Calculated properties

According to HSE06, monoclinic Al8N4P2SbAs [Cm] has an atomic volume of 15.2 Å³ per atom.
According to MACE-MPA-0 (machine-learned potential), Fe2TeSeS2 [Pm] has an atomic volume of 16.2 Å³ per atom.
According to WC, monoclinic CaZn2S3 [C2/m] has an atomic volume of 18.0 Å³ per atom.
According to PET-MAD-S 1.6 (machine-learned potential), monoclinic Au2HgSiSSe3 [Cm] has an atomic volume of 24.9 Å³ per atom.
At the MACE-MPA-0 (machine-learned potential) level, hexagonal lanthanum oxysulfide [P-3m1] shows an atomic volume of 19.9 Å³ per atom. When it is measured, the volume is 19.70 Å³/atom (diffraction).
At the PBEsol level, NbMoRuPt [F-43m] shows an atomic volume of 15.3 Å³ per atom.
According to PET-OMat-S (machine-learned potential), rhombohedral Hf2Zr5C3N4 [R3m] (pressure: 12 GPa) has an atomic volume of 11.8 Å³ per atom.
At the r2SCAN level, In3N2As [I-4m2] shows an atomic volume of 19.2 Å³ per atom.